B3PW91 run on monoclinic SnSeS [Pc] finished: theoretical band gap = 2.7 eV [experimental value: SnSeS (alloy, P-3m1): band gap 1.59 eV (nanostructure, diffuse reflectance)]
DFT-HSE06 run on tetragonal Ba4Hf2ZrTiS12 [I4mm] finished: theoretical band gap = 1.0 eV
DFT-HSE06 run on trigonal Be3ZnCd2Se3Te3 (10-10) surface [P31m], thickness t = 12.2 Å finished: theoretical band gap = 2.7 eV
DFT-PBEsol run on monoclinic Sr5Ca2 (010) surface [C2/m], thickness t = 8.7 Å finished: theoretical band gap = 0.0 eV
HSE06+D3(BJ) run on monoclinic TaMoSe4 [Pm], atomically thin sheet, 2 layers thick finished: theoretical band gap = 0.0 eV
DFT-HSE06 run on tetragonal Ta3IrRh2 (101) surface [P4/mmm], thickness t = 11.0 Å finished: theoretical band gap = 0.0 eV
HISS run on rhombohedral YScCSe (11-20) surface [R3m], thickness t = 8.9 Å finished: theoretical band gap = 1.5 eV
LDA (VWN) run on cubic VMo [Pm-3m] finished: theoretical band gap = 0.0 eV
DFT-HSE06 run on monoclinic WTaAs3 (100) surface [C2/m], thickness t = 16.6 Å finished: theoretical band gap = 0.0 eV
HISS run on tetragonal Nb4NiP (101) surface [P4/mcc], thickness t = 5.8 Å finished: theoretical band gap = 0.0 eV
TASK run on trigonal GaAl2BP4 (11-20) surface [P3m1], thickness t = 9.2 Å finished: theoretical band gap = 1.7 eV
PBEsol+DMFT run on rhombohedral Co2Sb3 [R-3c] finished: theoretical band gap = 0.0 eV
r²SCAN+SOC run on orthorhombic La2GaAl5 [Amm2] finished: theoretical band gap = 0.0 eV
DFT-PBEsol run on trigonal MgCd3S3Se (11-20) surface [P3m1], thickness t = 8.3 Å finished: theoretical band gap = 2.0 eV
HISS run on monoclinic CaZnAs [C2/m] finished: theoretical band gap = 0.9 eV
HSE12s run on orthorhombic Li2ZrO3 [Cmmm] finished: theoretical band gap = 5.4 eV [experimental value: Li2ZrO3 (C2/c): smallest direct gap 5.5 eV (powder, UV-vis diffuse reflectance)]